Simulation summary

Within DFT (LDA), the cobalt copper telluride CoCuTe4 (No. 14) (biaxially strained by +1.5% in the (001) plane) is found to have a theoretical E_g of 0.00 eV. Within WC, K2NiF4-type Sr2ZrO4 is found to have a directionally averaged hole effective mass (harmonic mean) of 1.429 m_0. the Ni-Cu-Zn compound NiCuZn2 (No. 47) (biaxially strained by -2.4% in the (010) plane) was studied in DFT (PBE) (remark: without LO-TO splitting), where its highest-frequency Γ mode without LO–TO splitting equals 229 cm-1. Within DFT (PBEsol), HfSi2O6 (No. 5) is found to have a directionally averaged hole effective mass (harmonic mean) of 3.709 m_0. Zn6O4SeS (No. 164) was studied in SevenNet-0 (machine-learned potential), where its volume per atom equals 12.3 Å³/atom. Ga4SeS3 (No. 156) was studied in revPBE+D3(BJ), where its volume per atom equals 21.9 Å³/atom. Within DFT (PBE), KYS2 (R-3m) (+3% biaxial strain in the (0001) plane) is found to have a lowest zone-center optical phonon frequency (negative if imaginary) of 94.72 cm-1, an orientationally averaged electronic relative permittivity ε_r,∞ of 4.712, a n_avg (long-wavelength limit, mean over directions) of 2.171 and a birefringence (n_e − n_o) of -0.302. Within PBE+D4, fluorite-type MgF2 (Fm-3m) (at 4 GPa) is found to have a volume per atom of 10.1 Å³/atom. Measurements on MgF2 (P42/mnm) at ambient pressure find a volume of 10.88 Å³/atom (diffraction).